compound, space group, system, functional, remark, result, observed
Nb4AuZnC2, P-6m2, "neutral Zn vacancy, 32-atom cell, from the pure elements", GGA-PBEsol, -, defect formation enthalpy ΔH_f 2.5 eV, -
Y3PtPd2Sn3(10-10), #189, film 6.4 angstroms in thickness, r²SCAN, -, average nearest-neighbor distance 2.791 angstrom; distance between the top and bottom atomic planes of the slab 4.934 angstrom; shortest interatomic distance 2.694 angstrom, -
InAl3As3Sb, Cm, "(010) surface, 8.3 Å film", HISS, -, calculated direct band gap 2.228 eV, -
Mg3La3Cu3As5P, #157, -, PET-MAD-S 1.6 (machine-learned potential), -, Hill shear modulus 40.88 GPa; Young's modulus E in the Hill approximation 102.0 GPa; largest normal-mode wavenumber at the simulation cell's Brillouin-zone center 315.2 1/cm; mixing energy relative to MgLaCuP2 and MgLaCuAs2 in the P3m1 structure 4.331 meV/atom; polycrystalline Poisson's ratio ν (Hill average) 0.247; polycrystalline longitudinal sound velocity 4.723 km s⁻¹, -
InCrGaF6, #5, "neutral native gallium interstitial, 27-atom supercell, referenced to the pure elements", r2SCAN+rVV10, doubtful: it includes the strain energy of another functional's geometry, defect formation enthalpy ΔH_f 1.1 eV, -
stannite copper zinc tin sulfide, -, "hafnium dopant on a tin site, site fraction 1/4", r²SCAN, -, ΔE_sub -3.0 eV, -
Fe3Ge, #221, "palladium dopant on a germanium site, site fraction 1/8", GGA-PBEsol, -, density of states within about 0.4 eV of the Fermi energy 0.792 states/eV per atom; spin polarization near E_F -37.85 %; maximum local spin moment 2.280 μ_B, -
FeCo4Ni7, #2, -, DFT-LDA, doubtful: it includes the strain energy of another functional's geometry, E_f 0.0 eV/atom, -
Co2AlGe2, -, "(0001)-oriented slab, film thickness ~9 Å, plane indexed on the ordered lattice, Si replacing the outermost Ge atoms", HSE, -, density of states within about 0.2 eV of the Fermi energy 0.196 states/eV per atom, -
Al5As3Sb2(100), #44, film 8.3 angstroms in thickness, r²SCAN, -, VBM depth below vacuum 5.4 eV, -
Ru2Co2NiAl5, Amm2, "(010) surface, 6.1 Å film", r²SCAN, -, average nearest-neighbor distance 2.493 angstrom; distance between the top and bottom atomic planes of the slab 4.162 angstrom; shortest interatomic distance 2.429 angstrom, -
Cu3Nb2O8(010), #2, film 9.6 angstroms in thickness, r²SCAN, not the ground state, density of states within about 0.2 eV of the Fermi energy 0.351 states/eV per atom; spin polarization near E_F -88.15 %; maximum local spin moment 0.712 μ_B, -
MnCu2Ga(110), #225, film 8.3 angstroms in thickness, r²SCAN, -, net magnetic moment μ 1.0 μ_B/atom, -
Mn3Ni2(101), #123, film 10.8 angstroms in thickness, HSEsol, -, net magnetic moment μ 2.9 μ_B/atom, -
BaFeCoP2, I-4m2, "(100) surface, 3.7 Å film", PBEsol+DMFT, -, largest local d moment surviving at long times in the paramagnet 1.702 μ_B; maximum instantaneous local moment of a d shell 2.194 μ_B, -
Mg4Au2Ag3, #164, "mercury dopant on a silver site (14-fold site), site fraction 1/12", r²SCAN, -, "a-axis length 4.621 angstrom; unit-cell parameter c 8.702 angstrom; ⟨d_NN⟩ (dopant site, 14-fold coordination) 3.107 angstrom; ΔV_atom/V_atom 0.802 %", -
Ir2CuZn5, #139, "neutral iridium antisite on the copper site, supercell of 32 atoms", r²SCAN, -, average nearest-neighbor outward relaxation at the defect site 0.017 angstrom; largest displacement of a host atom 0.114 angstrom, -
Hf2FeCu, #225, -, GGA-PBEsol, -, calculated band gap 0.0 eV, -
MnAl (manganese aluminum), #221, "(110) facet, film 10.3 angstroms in thickness", optB86b-vdW, -, net magnetic moment μ 1.3 μ_B/atom, -
HfRhGe, #157, "zinc dopant on a germanium site (next to 3 Hf and 6 Rh), site fraction 1/9", PET-OMAD-S (machine-learned potential), -, ΔE_sub 0.7 eV, -
InAu2Sb(11-20), #166, film 10.4 angstroms in thickness, r²SCAN, -, density of states within about 0.2 eV of the Fermi energy 0.496 states/eV per atom, -
FeCo7Pd4, P3m1, -, PET-OMat-S (machine-learned potential), -, E_f 0.1 eV/atom, -
Nb2WCu2Al4, #8, -, GGA-PBEsol, -, density of states within about 0.4 eV of the Fermi energy 0.621 states/eV per atom, -
ilmenite-type magnesium metatitanate(10-11), -, film 8.3 angstroms in thickness, HSE, -, calculated direct band gap 5.196 eV, "bulk MgTiO3 (geikielite, R-3): band gap = 3.7 eV"
KN2O2SF5, #11, "hydrogen dopant on an oxygen site (2-fold site), site fraction 1/8", rVV10, -, net spin magnetization integrated over the cell 1 μ_B; maximum local spin moment 0.281 μ_B, -
rock-salt strontium polonide, -, "selenium dopant on a polonium site, site fraction 1/16", r²SCAN, -, "a-axis length 6.823 angstrom; ⟨d_NN⟩ (dopant site, 6-fold coordination) 3.280 angstrom; ΔV_atom/V_atom -1.497 %", -
RbNaO(100), #129, film 8.1 angstroms in thickness, r²SCAN, -, surface energy γ 0.4 J/m2, -
Ca2WO3F4, Cc, -, PET-OMAD-S (machine-learned potential), -, largest normal-mode wavenumber at the simulation cell's Brillouin-zone center 927.3 1/cm, -
MoAl(001), #227, film 4.6 angstroms in thickness, HSE, -, work function Φ 3.9 eV, -
Sb3AsSe6, #11, -, HSE06+D3, -, calculated band gap 0.4 eV, -
K4BeP2, #166, -, PET-MAD-S 1.6 (machine-learned potential), -, cell volume per atom 32 Å3/atom, volume = 32.36 Å³/atom (diffraction)
C (carbon), #191, "neutral lattice vacancy, supercell of 72 atoms", HSE, "doubtful: a hybrid seldom loses a moment, so this one has probably kept a false state from its start", calculated energy gap between occupied and unoccupied states 0.000 eV; net spin magnetization integrated over the cell 0.001 μ_B; maximum local spin moment 0.002 μ_B, -